ordered CdS<sub>0.125</sub>Se<sub>0.875</sub> [P3m1, No. 156] | DFT-LDA | average volume per atom 27 Å^3/atom
L12 FeNi<sub>3</sub> [Pm-3m, No. 221], +2.4% biaxial strain parallel to (001), zero out-of-plane strain | DFT (r2SCAN) (remark: without LO-TO splitting) | highest-frequency Γ mode without LO–TO splitting 267 cm^-1
Ga<sub>2</sub>Mg<sub>6</sub>CaSr<sub>3</sub> [R3m, No. 160] | DFT (r2SCAN) | average DOS within approximately ±0.4 eV of the Fermi level 0.617 states/eV per atom | highest zone-center phonon frequency of the computed cell 280.1 cm^-1 | E<sub>mix</sub> (ref. Ca<sub>2</sub>Mg<sub>3</sub>Ga and Sr<sub>2</sub>Mg<sub>3</sub>Ga, both R-3m) 3.150 meV/atom
D019 Al<sub>3</sub>Ti | LAK | average DOS within approximately ±0.2 eV of the Fermi level 0.558 states/eV per atom | relative total energy (I4/mmm phase taken as zero) 80.37 meV/atom
CaPdAs2O6 [R3] | DFT (PBEsol) (remark: doubtful: the cell may not be fully relaxed) | m<sub>h</sub>* (harmonic average over directions) 6.016 mₑ
ScGaN2 [P-3m1], on the lattice of ScAlN2 | evGW@r²SCAN | calculated bandgap 1.6 eV
Y2AuAg [Fm-3m] | hybrid DFT (HSE06) | average volume per atom 24 Å^3/atom
Lu<sub>2</sub>Si<sub>2</sub>O<sub>7</sub> [C2/m, No. 12], at 12 gigapascals | hybrid DFT (HSE06) | average volume per atom 12 Å^3/atom; vs measured: Lu2Si2O7 (C2/m) at ambient pressure: volume 12.51 Å³/atom (293 K, diffraction)
MgLu3O [Pm-3m], +1% biaxial strain in the (111) plane | DFT (r2SCAN) | average volume per atom 21 Å^3/atom
ZnTaGe<sub>2</sub> [P4/mmm, No. 123] | DFT (r2SCAN) | average volume per atom 16 Å^3/atom
Pb<sub>2</sub>Ge<sub>2</sub>STe<sub>3</sub> [R3m, No. 160] | hybrid DFT (HSE06) | calculated lowest direct bandgap 1.160 eV
LiRh<sub>2</sub>Si<sub>2</sub> [P4/mbm, No. 127] | DFT (PBEsol) | formation energy from the elements -0.8 eV per atom
Cs2KSc3Te6 [C2/m] | DFT (r2SCAN) | lowest zone-centre optic mode frequency (negative when imaginary) 51.75 cm^-1 | orientationally averaged electronic relative permittivity ε<sub>r</sub>,∞ 6.953 | orientationally averaged refractive index in the long-wavelength limit 2.637
Hg<sub>3</sub>SSe<sub>2</sub> [P3m1, No. 156], uniaxial strain ∥ [11-20]: -2.4% | PBE0 | strain energy 2.987 meV/atom | uniaxial stress (tension positive) -1.325 GPa
Sc2PtAg [P4/mmm] | TM | average volume per atom 19 Å^3/atom
BaAg2Si2 [I4/mmm], +1% biaxial strain in the (110) plane | hybrid DFT (HSE06) | average DOS within approximately ±0.2 eV of the Fermi level 0.314 states/eV per atom | strain energy 1.899 meV/atom | mean in-plane stress σ<sub>∥</sub> (positive = tensile) 1.285 GPa